Computed values

r2SCAN meta-GGA gives Ta6V2Pd (space group Immm) (+1% uniaxial strain along [010]) a unit cell dimension a of 3.284 Å, a b of 9.566 Å, a c-axis length of 9.572 Å, a crystallographic density D_x of 14.29 g/cm3, a mean distance to the closest neighbouring atom of 2.752 Å and a minimum first-shell coordination distance d_min of Ta of 2.743 Å. r2SCAN+rVV10 predicts that In2ZrI6 (space group R-3, No. 148) has a crystallographic density D_x of 4.969 g/cm3, a mean distance to the closest neighbouring atom of 2.987 Å, a unit cell dimension a of 8.054 Å, a c-axis length of 19.32 Å and a mean first-shell distance at the I site of 2.869 Å. r2SCAN meta-GGA gives CrFe4Ni3 (space group C2) (remark: doubtful) a heat of formation of 0.04 eV atom⁻¹. evGW0@PBEsol predicts that La2In2O4I3Br (space group I4mm, No. 107) has a calculated bandgap energy of 1.68 eV. DFT (PBEsol) gives monoclinic tungsten trioxide (space group P2_1/c, No. 14) (+0.5% equibiaxial strain in (010)) a ΔE vs. the undeformed cell of 0.344 meV atom⁻¹ and a ⟨σ_∥⟩ (tension positive) of 0.886 GPa. DFT (PBEsol) gives FeSi-type manganese monosilicide a bulk elastic modulus of 220 GPa. As measured, MnSi (P213) has a bulk modulus of 164 GPa. DFT-LDA predicts that Pd2CuIn (space group P4/mmm, No. 123) has an atomic volume of 14.5 Å³/atom. r2SCAN meta-GGA gives Pd2BiTe (space group P-6m2, No. 187) an atomic volume of 22.2 Å³/atom. r2SCAN meta-GGA gives SrWNiAs2 (space group I-4m2, No. 119) a lowest Γ-point phonon frequency excluding acoustic modes (imaginary reported as negative) of 82.29 cm-1. DFT (PBEsol) gives Sc5In2N7 (space group C2/m) (C2/m order with 38% unlike pairs) an average electron effective mass of 0.45 m₀. r2SCAN meta-GGA predicts that Ni2Co4Al3 (space group P-3m1, No. 164) has a net magnetization of 0.73 μB per atom. DD-RSH-CAM gives Cs2MnBr4 (cesium tetrabromomanganate(II)) (space group I4/mmm, No. 139) (remark: not the ground state) a calculated bandgap energy of 5.36 eV. r2SCAN+D3(BJ) gives SiO2 (silica) (space group C2/m, No. 12) a calculated bandgap energy of 7.08 eV. Experiment gives SiO2 (phase not stated) a band gap of 9.0 eV (300 K). PBEsol+DMFT predicts that Zr4RuAlC2 (space group P-6m2) has a largest local d moment surviving at long times in the paramagnet of 0.171 μ_B, a largest instantaneous d-shell magnetic moment of 1.499 μ_B and a quasiparticle mass enhancement of 1.081. MACE-MPA-0 (machine-learned potential) predicts that MgWCo4Ga2 (space group P4/mmm, No. 123) has a heat of formation of -0.14 eV atom⁻¹. DFT (PBEsol) gives Hf2CoIn (space group P4/mmm, No. 123) (alternating spin-up and spin-down (001) planes) a unit cell dimension a of 3.019 Å, a c-axis length of 7.924 Å, a crystallographic density D_x of 12.21 g/cm3 and a mean distance to the closest neighbouring atom of 2.772 Å. PET-MAD-S 1.6 (machine-learned potential) gives chalcopyrite CdSnAs2 (space group I-42d) a heat of formation of -0.20 eV atom⁻¹. Measurements on it find a formation enthalpy of -60.7 kJ/mol. r2SCAN meta-GGA gives Y2Fe2CGe2 (space group C2/m, No. 12) an atomic volume of 16.0 Å³/atom. r2SCAN+SOC gives Nb4W3Mo2 (space group P-3m1, No. 164) an atomic volume of 16.7 Å³/atom. optB86b-vdW gives MnSO4 (manganese sulfate) (space group Cmcm, No. 63) (-2.4% equibiaxial strain in (001)) a net magnetization of 0.83 μB per atom. DFT (PBEsol) predicts that BeZnSn2As4 (space group I-42m, No. 121) (remark: doubtful: the gap is so narrow that the bands may be crossed or inverted) has a calculated E_g^dir of 0.211 eV. rVV10+U gives Rb2MoBr6 (space group Fm-3m, No. 225) a density of states N(E) averaged over approximately E_F ± 0.2 eV of 0.576 states/eV per atom, a spin polarization near the Fermi level of 100 % and a largest atomic spin magnetic moment of 1.486 μ_B. DFT (PBEsol) predicts that PdPt4Ni3 (space group I4/mmm, No. 139) (+1.5% equibiaxial strain in (110)) has a net magnetization of 0.46 μB per atom. r2SCAN meta-GGA gives Lu4CSeS (space group Imma, No. 74) a density of states N(E) averaged over approximately E_F ± 0.4 eV of 0.408 states/eV per atom. SCAN gives MgIrRhAl (space group F-43m, No. 216) (+2% equibiaxial strain in (001)) a calculated bandgap energy of 0.00 eV. PET-OMat-S (machine-learned potential) predicts that Ba2Pd3As3 (space group Immm) has a lowest Γ-point phonon frequency excluding acoustic modes (imaginary reported as negative) of -43.42 cm-1. DFT (PBEsol) gives Hf4Pd5In (space group P4/mmm) an atomic volume of 17.7 Å³/atom. HSE06 hybrid DFT gives Cs2CdTe2 (space group Ibam) a crystallographic density D_x of 4.511 g/cm3, a mean distance to the closest neighbouring atom of 3.287 Å, a unit cell dimension a of 8.032 Å, a b of 15.48 Å, a c-axis length of 7.502 Å and an avg. NN distance at the Te site (2 neighbors) of 2.886 Å. r2SCAN+D4 gives C2HgN2S2 (space group C2/m, No. 12) an atomic volume of 19.4 Å³/atom. Measurements on it find a volume of 20.12 Å³/atom (diffraction). r2SCAN meta-GGA predicts that Ta2MnPt9 (space group P4/mmm, No. 123) has an atomic volume of 15.5 Å³/atom. HSE06 hybrid DFT gives YRu2Zn3 (space group P6/mmm, No. 191) a density of states N(E) averaged over approximately E_F ± 0.2 eV of 0.611 states/eV per atom. r2SCAN+rVV10 predicts that Fe3SnTe2 (space group P6_3/mmc, No. 194) has a density of states N(E) averaged over approximately E_F ± 0.4 eV of 0.600 states/eV per atom, a spin polarization near the Fermi level of -35.33 %, a Voigt–Reuss–Hill shear modulus of 17.58 GPa, an E_VRH of 46.38 GPa, a C11 of 112.4 GPa and a C12 of 78.40 GPa.